First-principles data

NbWMo2Ge8 (Pmmm) was studied in PET-OMAD-S (machine-learned potential), where its mean atomic volume equals 15.1 Å³/atom. Within GGA-PBE, tetragonal YTaO₄ (yttrium orthotantalate) (P-4m2) is found to have a hole eff. mass (directional harmonic avg.) of 1.421 m_0. HfZr2N3 (P2/m) (-1.5% biaxial strain in the (001) plane) was studied in GGA-PBE, where its longest N–X distance (X = first-shell neighbor) equals 2.310 angstrom and its lattice strain Δd/d0 of the (001) planes equals 1.298 %. A sheet of NbWS2Te2 (+0.5% biaxial strain in its plane) was studied in r²SCAN, where its average nearest-neighbor distance equals 2.532 angstrom, its vertical distance between the top and bottom atoms equals 3.341 angstrom, its shortest Nb nearest-neighbour distance equals 2.444 angstrom and its longest Nb–X distance (X = first-shell neighbor) equals 2.806 angstrom. trigonal In₂PI (P3m1) (+1.6% equibiaxial strain in (0001)) was studied in PBE+D3(BJ), where its density of states within about 0.4 eV of the Fermi energy equals 0.224 states/eV per atom, its strain energy equals 3.202 meV per atom and its mean in-plane normal stress in the tension-positive convention equals 1.120 GPa. Within PBE+D3(BJ), tetragonal MgSnO₂ (P4mm) is found to have a crystal density of 4.249 g/cm3, an average nearest-neighbor distance of 2.057 angstrom, a unit cell dimension a of 3.864 angstrom and an average of the 4 shortest interatomic distances from the Mg site of 2.003 angstrom. Within PET-OMat-S (machine-learned potential), tetragonal Fe₂Co₃Pd₃ (P-4m2) is found to have a bulk modulus B of 131 GPa. BaSrHf2O6 (Imm2) (+1.12% shear strain between [100] and [010]) was studied in MS2, where its me* equals 0.58 m_0. Within GGA-PBE, orthorhombic Ta₃Mn₃Sb₂ (Pmm2) is found to have a density of states within about 0.2 eV of the Fermi energy of 0.637 states/eV per atom, a spin polarization near EF of 30.46 % and a maximum spin magnetic moment on a single atom of 2.375 μ_B. Measurements on ScN (Fm-3m) find a formation enthalpy of -68 kcal/mol (298 K). Within GGA-PBE, h-ScN (P63/mmc) is found to have a ΔEf of -1.84 eV per atom. cubic MnFeGa₄O₈ (F-43m) (uniaxial strain ∥ [110]: -3.6%, transverse dimensions constant) was studied in PET-OMat-S (machine-learned potential) (remark: not the ground state), where its strain energy equals 12.47 meV per atom and its uniaxial normal stress (compression negative) equals -10.14 GPa. Within MACE-MPA-0 (machine-learned potential), Mg2ZrTiO6 (P4/mmm) is found to have an arithmetic mean of the Voigt and Reuss shear moduli of 65.04 GPa, an aggregate Young's modulus Y (VRH) of 174.0 GPa, an elastic stiffness constant C11 of 262.6 GPa, an elastic stiffness constant C12 of 173.5 GPa, an elastic stiffness constant C13 of 103.2 GPa and an elastic stiffness constant C33 of 321.1 GPa. Within DFT-LDA, rhombohedral WTe₂ (tungsten(IV) telluride) (R3m) is found to have a calculated direct band gap of 0.973 eV. Within CHGNet 0.3.0 (machine-learned potential), trigonal InGaAsSb (P3m1) ([0001]–[1-100] shear strain: +1.5%) (remark: without LO-TO splitting) is found to have a highest optical phonon frequency at Γ of 150 cm⁻¹. hexagonal TiMoSe₂Te₂ (P-6m2) was studied in PBE+D3(BJ), where its crystal density equals 6.909 g/cm3, its average nearest-neighbor distance equals 2.647 angstrom, its unit cell dimension a equals 3.409 angstrom, its length of lattice vector c equals 13.30 angstrom and its average of the 6 shortest interatomic distances from the Ti site equals 2.738 angstrom. Within SevenNet-0 (machine-learned potential), monoclinic BaNi₂GeAs (C2/m) (remark: without LO-TO splitting) is found to have a highest optical phonon frequency at Γ of 247 cm⁻¹. Within SCAN, Ba2ZrTiO6 (Fm-3m) (+1% biaxial strain in the (001) plane) is found to have a calculated direct band gap of 2.740 eV. Within LAK, Cu3Au-type PtCu₃ is found to have a density of states within about 0.2 eV of the Fermi energy of 0.388 states/eV per atom. Ti2NbVO8 (Cmm2) (+3.6% uniaxial strain along [010]) was studied in rev-vdW-DF2 (remark: doubtful: the average over energy may be far from the value at the Fermi level itself, and can even change the other way), where its density of states within about 0.4 eV of the Fermi energy equals 0.360 states/eV per atom and its spin polarization near EF equals 81.81 %. Within PBE+rVV10L, C15 ZrNi₂ is found to have a density of states within about 0.2 eV of the Fermi energy of 1.032 states/eV per atom. Within GGA-PBE, hexagonal Mn₆IrPt (P-6m2) ((0001) biaxial strain, ε∥ = +1.5%, ε⊥ = 0) is found to have a density of states at the Fermi level of 0.792 states/eV per atom, a strain energy of 10.32 meV per atom and a mean in-plane normal stress in the tension-positive convention of 8.952 GPa. Within r²SCAN, Hf4TiC2N3 (R3m) (+1.5% uniaxial strain along [0001]) is found to have a density of states within about 0.2 eV of the Fermi energy of 0.251 states/eV per atom, a strain energy of 3.666 meV per atom and a uniaxial normal stress (compression negative) of 6.647 GPa. Within PET-OMAD-S (machine-learned potential), InAlBi2 (P3m1) (remark: without LO-TO splitting) is found to have a highest optical phonon frequency at Γ of 259 cm⁻¹. Within GGA-PBE, orthorhombic MnFe₂Ni₃ (Pmma) is found to have a ΔEf of -0.03 eV per atom. Within GGA-PBEsol, rhombohedral MnCo₃PbGa₃ (R3) (-1% equibiaxial strain in (0001)) is found to have a calculated energy band gap of 0.00 eV. monoclinic BaSnF₄ (barium tin tetrafluoride) (P2₁) (using the PbSnF₄ cell parameters) was studied in GGA-PBE, where its average of the 6 shortest interatomic distances from the Ba site equals 2.695 angstrom. As measured, YNbO4 (M fergusonite (monoclinic), C2/c) has a highest zone-centre phonon of 815 cm⁻¹ (powder, Raman-active modes only, Raman spectroscopy). orthorhombic YNbO₄ (yttrium orthoniobate) (Cmmm) was studied in PET-OMat-S (machine-learned potential) (remark: without LO-TO splitting), where its highest optical phonon frequency at Γ equals 757 cm⁻¹. Within AM05, ZnCo3C (Pm-3m) (spins ferromagnetic) is found to have a magnetization M of 0.14 Bohr magnetons per atom. When Mg0.5Zn0.5O (alloy, P63mc) is measured, the band gap is 4.5 eV (film). rhombohedral ordered Mg₀.₅Zn₀.₅O (R3m) (-1.6% equibiaxial strain in (0001)) was studied in GGA-PBE, where its calculated direct band gap equals 1.647 eV. Ni2GeSi (P21) was studied in DFT-LDA, where its unit cell dimension a equals 4.545 angstrom, its unit cell dimension b equals 4.493 angstrom, its length of lattice vector c equals 4.565 angstrom, its crystal density equals 7.773 g/cm3, its average nearest-neighbor distance equals 2.345 angstrom and its β (conventional cell) equals 91.24 °. Within GGA-PBE, orthorhombic tridymite (silicon(IV) oxide) (C222₁) (uniaxially strained by +3% along [010]) is found to have a hole eff. mass (directional harmonic avg.) of 4.295 m_0, a strain energy of 3.175 meV per atom and a uniaxial normal stress (compression negative) of 2.408 GPa. tetragonal CoPtSi₂ (P4/mmm) was studied in GGA-PBEsol, where its unit cell dimension a equals 2.865 angstrom, its length of lattice vector c equals 5.976 angstrom, its crystal density equals 10.50 g/cm3 and its average nearest-neighbor distance equals 2.466 angstrom.